{"compound": "Cs2LiCuCl4", "space_group": "Fddd, no. 70", "method": "r2SCAN+rVV10", "CBM effective mass [m_e]": 0.42}
{"compound": "BeS", "space_group": "P42/mnm", "method": "r²SCAN", "CBM effective mass [m_e]": 0.47}
{"compound": "Mg2InBi", "space_group": "P4/mmm, no. 123", "method": "r2SCAN+rVV10", "orbital-resolved DOS at EF for In 5s (eV⁻¹ per In atom)": 0.070, "orbital-resolved DOS at EF for In 5p (eV⁻¹ per In atom)": 0.44, "orbital-resolved DOS at EF for Bi 6s (eV⁻¹ per Bi atom)": 0.040, "orbital-resolved DOS at EF for Bi 6p (eV⁻¹ per Bi atom)": 0.24}
{"compound": "Sc4RuRh3", "space_group": "I4/mmm, no. 139", "method": "r²SCAN", "R at λ = 450 nm [%]": 34, "R at λ = 550 nm [%]": 42, "R at λ = 633 nm [%]": 57, "R at λ = 650 nm [%]": 59}
{"compound": "Ba2BiFeO5", "space_group": "Cmc21", "method": "r²SCAN", "T_MFA [K]": 525, "Curie-Weiss temperature θCW [K]": -521, "magnon energy bandwidth [meV]": 57, "spin-wave velocity along the fastest direction [km s⁻¹]": 31}
{"compound": "PtGa2Cl8", "space_group": "C2/m, no. 12", "method": "r2SCAN+rVV10", "electron effective mass along b [m_e]": 2.4, "electron effective mass along an axis tilted 10 degrees from [101] [m_e]": 38}
{"compound": "NiMnVS4", "space_group": "Imma, no. 74", "method": "r²SCAN", "stiffness matrix element C11 [GPa]": 148, "stiffness matrix element C12 [GPa]": 39.3, "stiffness matrix element C13 [GPa]": 45.7, "stiffness matrix element C22 [GPa]": 144, "stiffness matrix element C23 [GPa]": 65.2, "stiffness matrix element C33 [GPa]": 137}
{"compound": "Zr2Fe3Ni", "space_group": "R-3m", "method": "r²SCAN", "modulus of rigidity (G) [GPa]": 73.3, "modulus of elasticity [GPa]": 188, "Poisson's ratio": 0.28, "calculated density [g/cc]": 7.80, "K [GPa]": 143, "Ranganathan–Ostoja-Starzewski anisotropy index": 0.09}
{"compound": "SiP", "space_group": "P-3m1", "method": "HSE", "calculated E_gap [eV]": 1.11, "experiment": "SiP (Cmc21): band gap = 1.71 eV"}
{"compound": "Cs3Eu4Cl12", "space_group": "Im-3", "method": "HSE", "calculated spin-resolved band gap (one channel) [eV]": 6.86}
{"compound": "CaC12", "space_group": "P6/mmm, no. 191", "method": "r2SCAN+rVV10", "N(EF) [per eV per atom]": 0.19}
{"compound": "Sc2Co", "space_group": "I4/mcm, no. 140", "method": "r²SCAN", "abs(CQ) for Co [MHz]": 54.8, "Co NQR frequency ν_NQR (highest line) [MHz]": 11.7}